Within PET-OMat-S (machine-learned potential), hexagonal Ti2VAlC2 [#186] is found to have a C44 of 125.1 GPa, a ν_H of 0.201, an isotropic aggregate V_P of 8.496 km s⁻¹, a speed of sound (shear waves, polycrystal) of 5.199 km s⁻¹ and a Debye characteristic temperature from elastic data of 743.3 K. monoclinic BiTeSe [#12] was studied in DFT-r2SCAN, where its enthalpy of formation equals -0.27 eV atom⁻¹. monoclinic Na2TiCrTe4 [#10] was studied in PBEsol+DMFT, where its largest screened d-shell local moment in the paramagnetic phase equals 3.694 Bohr magnetons and its largest unscreened (instantaneous) d-shell local moment equals 3.862 Bohr magnetons. monoclinic SrAg2SiSTe3 [#8] was studied in DFT-PBEsol (remark: without LO-TO splitting), where its highest-frequency Γ mode without LO–TO splitting equals 494 cm⁻¹. Within EAM (force field), TiAg2 [Cmcm] (remark: not the ground state) is found to have a total energy with respect to the P4/nmm structure of 20.48 meV per atom. Within HISS, tetragonal HfPt8 [#139] is found to have an average volume per atom of 15.4 Å3/atom. PdSnF6 [R-3] (+1.5% biaxial strain in the (0001) plane) was studied in DFT-r2SCAN, where its calculated energy band gap equals 0.00 eV. rhombohedral Ta2Fe3Mn [#166] was studied in DFT-PBEsol (remark: doubtful), where its average volume per atom equals 12.4 Å3/atom. monoclinic BiSb3S4F4 [#6] was studied in rVV10, where its maximum zone-centre vibrational frequency of the computational cell equals 324.8 cm⁻¹. ZnCd2O3 [Cc] was studied in DFT-PBEsol, where its lattice parameter a equals 5.950 Å, its lattice parameter b equals 10.43 Å, its lattice parameter c equals 5.903 Å, its D_calc equals 6.467 g/cm^3, its mean nearest-neighbor separation equals 2.039 Å and its angle β between the conventional lattice vectors a and c equals 108.5 deg. Within DFT-HSE06, orthorhombic ordered In0.6Ga0.4As [#44] (at the lattice parameters of In3Ga2P5) is found to have a calculated energy band gap of 1.32 eV. Within DFT-r2SCAN, CrMo3Ru2 [R-3m] (remark: without LO-TO splitting) is found to have a highest-frequency Γ mode without LO–TO splitting of 386 cm⁻¹. tetragonal LaCuBN [#129] was studied in DFT-r2SCAN, where its D_calc equals 6.935 g/cm^3, its mean nearest-neighbor separation equals 1.919 Å, its lattice parameter a equals 3.725 Å and its average of the 4 shortest interatomic distances from the Cu site equals 2.268 Å. Within HISS, orthorhombic BiCuO4 [#65] (remark: doubtful: it relaxed to a cell whose proportions differ from the given one's by over 8%) is found to have a calculated energy band gap of 0.00 eV. triclinic As5P3 [#1] was studied in HSEsol (remark: doubtful: it includes the strain energy of another functional's geometry), where its mixing enthalpy (reference states: P and As, both in space group Cmce) equals 40.87 meV per atom. Ag6In [C2/m] was studied in r2SCAN+SOC (remark: doubtful: it includes the strain energy of another functional's geometry), where its enthalpy of formation equals -0.03 eV atom⁻¹. Within TPSSh, rhombohedral HgAlSbTe [#160] is found to have a calculated energy band gap of 0.83 eV. Within DFT-PBEsol, orthorhombic SnGe2SiO8 [#71] (remark: doubtful: two programs disagree under PBEsol) is found to have a lowest ω_opt(Γ) (< 0 if imaginary) of 124.5 cm⁻¹. hexagonal LiVTe2 [#194] ((0001) plane strained biaxially by -1%) was studied in DFT-HSE06, where its calculated energy band gap equals 0.72 eV. Within BEEF-vdW, trigonal LiIrTe2 [#164] (sheared by +6.75% between the [11-20] and [1-100] axes) (remark: doubtful: the differences between the cells may be largely numerical noise or rounding; without LO-TO splitting) is found to have a highest-frequency Γ mode without LO–TO splitting of 317 cm⁻¹. Within optB88-vdW, monoclinic ordered WS1.5Te0.5 [#6] is found to have an electron effective mass of 0.56 m_e. NaBO2 [Cmc21] (+3% uniaxial strain along [010], other dimensions held) was studied in PET-OMat-S+D3(BJ) (machine-learned potential) (remark: doubtful: it relaxed to a cell whose proportions differ from the given one's by over 8%; without LO-TO splitting), where its highest-frequency Γ mode without LO–TO splitting equals 1413 cm⁻¹. rhombohedral GeSnC3 [#166] was studied in SCAN+rVV10, where its enthalpy of formation equals 0.94 eV atom⁻¹. Within GFN1-xTB (tight binding), rhombohedral Pb3SnSe3Te [#160] is found to have an incompressibility of 98 GPa. Within DFT-HSE06, monoclinic BaWAs3 [#12] (pressure: 3 GPa) is found to have a calculated energy band gap of 0.00 eV. In experiments on In0.5Ga0.5P (alloy, F-43m), the band gap is 1.9 eV (298 K, direct, random alloy (disordered Ga/In)). Within DFT-HSE06, chalcopyrite In0.5Ga0.5P is found to have a calculated E_g (direct) of 1.964 eV. Within vdW-DF2, hexagonal Ca2AuCuP2 [#187] is found to have an enthalpy of formation of -0.89 eV atom⁻¹. Within DFT-PBEsol, orthorhombic In2AlGaNSb3 [#25] is found to have an average volume per atom of 25.9 Å3/atom. trigonal Sc4In2CN [#164] was studied in DFT-PBEsol, where its incompressibility equals 99 GPa. CsKCu2Cd2S4 [Cmm2] was studied in DFT-r2SCAN, where its average volume per atom equals 26.1 Å3/atom. In the lab, unstrained NbAs (I41md) shows a volume of 17.39 Å³/atom (diffraction). Within vdW-DF3-opt2, NbAs [I41md] (-1% biaxial strain in the (110) plane) is found to have an average volume per atom of 17.1 Å3/atom. orthorhombic InGa2N2As [#44] was studied in DFT-PBEsol (remark: without LO-TO splitting), where its highest-frequency Γ mode without LO–TO splitting equals 526 cm⁻¹.